Calculated properties

Within r2SCAN, a neutral Ca-site vacancy ($\mathrm{V_{Ca}}$) in CaAl$_{2}$As$_{2}$ (R$\bar{3}$m, no. 166) (65-atom simulation cell) is found to have a calculated width of the largest electronic gap close to E$_{F}$ of 0.487 eV and a calculated ε(lowest unoccupied) − ε(highest occupied) of 0.000 eV.
Within PBEsol, Na at the Zn position ($\mathrm{Na_{Zn}}$) in wurtzite zinc monosulfide (P6$_{3}$mc, no. 186) (1-in-18 replacement) is found to have a calculated width of the largest electronic gap close to E$_{F}$ of 2.122 eV and a calculated ε(lowest unoccupied) − ε(highest occupied) of 0.000 eV. In the lab, undoped ZnS (2H, P63mc) shows a band gap of 3.91 eV (2 K, gap at Gamma).
MgCd6SeTe6 (R3m) was studied in r2SCAN, where its calculated width of the largest electronic gap close to E$_{F}$ equals 1.234 eV and its calculated ε(lowest unoccupied) − ε(highest occupied) equals 1.234 eV.
Within HSE06, a neutral N vacancy (next to 2 Al, 1 Ga and 1 In) in In2Ga3Al2N7 (Cm) (42-atom cell) is found to have a calculated width of the largest electronic gap close to E$_{F}$ of 2.736 eV and a calculated ε(lowest unoccupied) − ε(highest occupied) of 0.000 eV.
Within r²SCAN50, Sn$_{3}$Ge$_{5}$Se$_{5}$Te$_{3}$ (Pm, no. 6) is found to have a calculated width of the largest electronic gap close to E$_{F}$ of 2.259 eV and a calculated ε(lowest unoccupied) − ε(highest occupied) of 2.259 eV.
Within HISS, rock-salt zinc monoxide is found to have a calculated width of the largest electronic gap close to E$_{F}$ of 3.887 eV and a calculated ε(lowest unoccupied) − ε(highest occupied) of 3.887 eV. In the lab, ZnO (P63mc) shows a band gap of 3.4 eV.
Within r2SCAN, Ag at the Sn position ($\mathrm{Ag_{Sn}}$) in berndtite (stannic sulfide) (P$\bar{3}$m1, no. 164) (1-in-9 replacement) is found to have a calculated width of the largest electronic gap close to E$_{F}$ of 0.836 eV and a calculated ε(lowest unoccupied) − ε(highest occupied) of 0.000 eV. Experimentally, undoped SnS2 (2H polytype, hexagonal layered, P-3m1) has a band gap of 2.48 eV (single crystal, 0 K, FTIR optical absorption).
Within HSE06, Al at the Ga position ($\mathrm{Al_{Ga}}$) (site 4 of 4) in In$_{3}$Ga$_{4}$P$_{7}$ (R3m, no. 160) (1-in-12 replacement) is found to have a calculated width of the largest electronic gap close to E$_{F}$ of 1.690 eV and a calculated ε(lowest unoccupied) − ε(highest occupied) of 1.690 eV.
Au at the Si position ($\mathrm{Au_{Si}}$) in dimagnesium silicate (Mg$_{2}$SiO$_{4}$) (Cmc2$_{1}$, no. 36) (1-in-10 replacement) was studied in MVS, where its calculated width of the largest electronic gap close to E$_{F}$ equals 3.103 eV and its calculated ε(lowest unoccupied) − ε(highest occupied) equals 1.244 eV. In experiments on undoped Mg2SiO4 (forsterite, Pnma), the band gap is 8.7 eV (300 K, normal-incidence specular reflectance).
Within r2SCAN, MgPb$_{7}$Se$_{8}$ (C2/m, no. 12) is found to have a calculated width of the largest electronic gap close to E$_{F}$ of 0.853 eV and a calculated ε(lowest unoccupied) − ε(highest occupied) of 0.853 eV.
ZrTaN$_{3}$ (Pnma, no. 62) was studied in PBEsol0, where its calculated width of the largest electronic gap close to E$_{F}$ equals 1.030 eV and its calculated ε(lowest unoccupied) − ε(highest occupied) equals 1.030 eV.
CsFeS$_{2}$O$_{8}$ (P$\bar{3}$, no. 147) was studied in N12-SX (remark: not the ground state), where its calculated width of the largest electronic gap close to E$_{F}$ equals 3.526 eV, its calculated ε(lowest unoccupied) − ε(highest occupied) equals 3.031 eV and its maximum spin magnetic moment on a single atom equals 4.212 μB.